Computed values

crystal  space group  case  functional  remark  result  measured
Ag2HgPd4Zn  Pmma  (2,2) superlattice  DFT-PBEsol  -  mean density of states in a window of roughly ±0.4 eV centred on E_F 0.272 states/eV per atom  -
Zr3Ti3CN2  P-31m  2 + 2 superlattice  DFT (r2SCAN)  -  mean density of states in a window of roughly ±0.4 eV centred on E_F 0.697 states/eV per atom; electron spin polarization in an energy window around E_F -4.49 %; maximum atom-resolved spin moment 0.121 μB  -
Ta2TiW  P4/mmm  -  WC  -  mean density of states in a window of roughly ±0.4 eV centred on E_F 1.355 states/eV per atom  -
Ag2B  P6_3/mmc  -  DFT-PBEsol  -  mean density of states in a window of roughly ±0.4 eV centred on E_F 0.335 states/eV per atom; Γ-point frequency of the computational cell's topmost phonon branch 459.2 1/cm  -
Ir3Rh3Sn2  R-3m  2 + 2 superlattice  DFT (r2SCAN)  -  mean density of states in a window of roughly ±0.4 eV centred on E_F 0.966 states/eV per atom  -
SmMnGa  P4/nmm  -  PBEsol+SOC  -  mean density of states in a window of roughly ±0.4 eV centred on E_F 2.882 states/eV per atom; maximum atom-resolved spin moment 5.454 μB; magnitude of the largest atomic orbital magnetic moment 1.874 μB  -
Pd4Si  Cmmm  -  DFT (r2SCAN)  -  mean density of states in a window of roughly ±0.4 eV centred on E_F 0.426 states/eV per atom  -
ordered TiSi0.5Ge0.5  Pmc2_1  (1,1) superlattice  DFT (LDA)  -  mean density of states in a window of roughly ±0.4 eV centred on E_F 0.429 states/eV per atom  -
LuScSe4  P4/nmm  (4,4) superlattice  DFT (r2SCAN)  -  mean density of states in a window of roughly ±0.4 eV centred on E_F 0.150 states/eV per atom  -
FeRuNi2Au4  P4mm  1 + 1 superlattice  v2-sregTM  -  mean density of states in a window of roughly ±0.4 eV centred on E_F 0.895 states/eV per atom; electron spin polarization in an energy window around E_F -25.27 %; maximum atom-resolved spin moment 2.876 μB  -
Co3Mo2Nb  P-6m2  -  DFT (LDA)  -  mean density of states in a window of roughly ±0.4 eV centred on E_F 1.190 states/eV per atom; electron spin polarization in an energy window around E_F -6.57 %; maximum atom-resolved spin moment 0.441 μB  -
Ge2TaTiV2  P4mm  -  hybrid DFT (HSE06)  -  mean density of states in a window of roughly ±0.4 eV centred on E_F 0.313 states/eV per atom  -
L12 FePt3  Pm-3m  -  LDA (VWN)  not the ground state  mean density of states in a window of roughly ±0.4 eV centred on E_F 1.146 states/eV per atom; electron spin polarization in an energy window around E_F -38.97 %; maximum atom-resolved spin moment 3.151 μB  ordered moment 3.3 μB (Cu3Au type, for Fe, atomically ordered, neutron diffraction)
CoIrTi8  P4/m  (1,1) superlattice  BLYP  -  mean density of states in a window of roughly ±0.4 eV centred on E_F 1.289 states/eV per atom  -
AsAuEu  P6_3/mmc  -  DFT-PBEsol  -  mean density of states in a window of roughly ±0.4 eV centred on E_F 2.220 states/eV per atom; electron spin polarization in an energy window around E_F 94.55 %; maximum atom-resolved spin moment 6.569 μB  -
NbPtTa  Fmmm  -  DFT (r2SCAN)  -  mean density of states in a window of roughly ±0.4 eV centred on E_F 0.768 states/eV per atom  -
Cu4MoNbTi6  Pmmm  (1,1) superlattice  DFT (r2SCAN)  -  mean density of states in a window of roughly ±0.4 eV centred on E_F 1.161 states/eV per atom  -
FeCo2Al  Fm-3m  -  TASK  -  mean density of states in a window of roughly ±0.4 eV centred on E_F 0.446 states/eV per atom; electron spin polarization in an energy window around E_F -20.88 %; maximum atom-resolved spin moment 3.060 μB  CoFe0.5Al0.5 (Pm-3m): ordered moment 2.68 μB (film, 10 nm, for Fe, 300 K, XMCD sum rules)
AgHfPdZr  P4mm  -  DFT (r2SCAN)  -  mean density of states in a window of roughly ±0.4 eV centred on E_F 0.478 states/eV per atom  -
Ga4HfSc  Pmmm  (1,1) superlattice  DFT (r2SCAN)  -  mean density of states in a window of roughly ±0.4 eV centred on E_F 0.293 states/eV per atom  -
D022 Al3Ta  -  -  hybrid DFT (HSE06)  -  mean density of states in a window of roughly ±0.4 eV centred on E_F 0.126 states/eV per atom  -
MgAlY6C2  P4/mmm  2 + 2 superlattice  DFT (r2SCAN)  -  mean density of states in a window of roughly ±0.4 eV centred on E_F 0.609 states/eV per atom  -
alpha-Y  -  -  r2SCAN+SOC  -  mean density of states in a window of roughly ±0.4 eV centred on E_F 1.641 states/eV per atom  -
AlFe2GaHf2Ir2  P-4m2  (1,1) superlattice  WC  -  mean density of states in a window of roughly ±0.4 eV centred on E_F 0.301 states/eV per atom  -